| Formula | Space group | Case | Theory | Calculated largest energy gap near the Fermi level [eV] | Calculated energy of the lowest unoccupied state relative to the highest occupied state [eV] | measured |
|---|---|---|---|---|---|---|
| trigonal Hf3S5Se | P3m1, no. 156 | - | PBE+D3(BJ) | 0.458 | 0.458 | Hf3S5Se (alloy, P-3m1): band gap = 1.73 eV (300 K, optical absorption edge) |
| HfSn3O8 | Pmmm | neutral Sn vacancy (site 3 of 3), 24-atom cell | r²SCAN | 2.159 | 0.000 | - |